Calculated properties

When monoclinic Pb3S2Se (P21/m, #11) is calculated with DFT (PBEsol), the cell volume per atom is 26.5 Å³ per atom. We ran PET-OMat-S (machine-learned potential) on tetragonal Zr5Mg4 (I4/mmm, #139) and found that its cell volume per atom is 22.5 Å³ per atom. We ran SevenNet-l3i5 (machine-learned potential) on tetragonal dichromium boride (Cr2B) (I4/mcm, #140) and found that its cell volume per atom is 9.4 Å³ per atom. Experimentally, it has a volume of 9.67 Å³/atom (diffraction). We ran PET-OMat-S (machine-learned potential) on monoclinic Mo4Nb3Ta (P2/m, #10) and found that its cell volume per atom is 16.9 Å³ per atom. When tetragonal ZnNiHf2N (P4/nmm, #129) is calculated with DFT (PBEsol), the cell volume per atom is 13.6 Å³ per atom. When tetragonal AgCuB2Se4 (I-4, #82) is calculated with DFT-LDA, the cell volume per atom is 17.7 Å³ per atom. We ran DFT (PBEsol) on monoclinic Ni3Pd2Pt2Fe (P2/m, #10) and found that its cell volume per atom is 13.0 Å³ per atom. When orthorhombic Zn5MgCa8 (Amm2, #38) is calculated with DFT (PBEsol), the cell volume per atom is 27.3 Å³ per atom. We ran DFT (PBEsol) on tetragonal Hg2OS (I-42d, #122) and found that its cell volume per atom is 21.2 Å³ per atom. We ran PET-OMAD-S (machine-learned potential) on orthorhombic TaTi3 (Imm2, #44) (remark: doubtful: it relaxed to a cell whose proportions differ from the given one's by over 8%) and found that its cell volume per atom is 17.0 Å³ per atom. We ran PET-OMat-S (machine-learned potential) on trigonal NiMn2Sr3O9 (P-3m1, #164) and found that its cell volume per atom is 11.9 Å³ per atom. We ran PBEsol+D3(BJ) on tetragonal AgLi2PSe4 (I-42m, #121) and found that its cell volume per atom is 21.6 Å³ per atom. When tetragonal SnGe2C4Si (I-4, #82) is calculated with r²SCAN+D3(BJ), the cell volume per atom is 12.3 Å³ per atom. We ran r2SCAN meta-GGA on Ba3AsPS8 (P3m1) and found that its cell volume per atom is 26.5 Å³ per atom. We ran TM on tetragonal Mg3Ge2 (P4/mbm, #127) and found that its cell volume per atom is 19.3 Å³ per atom. We ran rev-vdW-DF2 on Ga3S4 (C2/m) and found that its cell volume per atom is 18.7 Å³ per atom.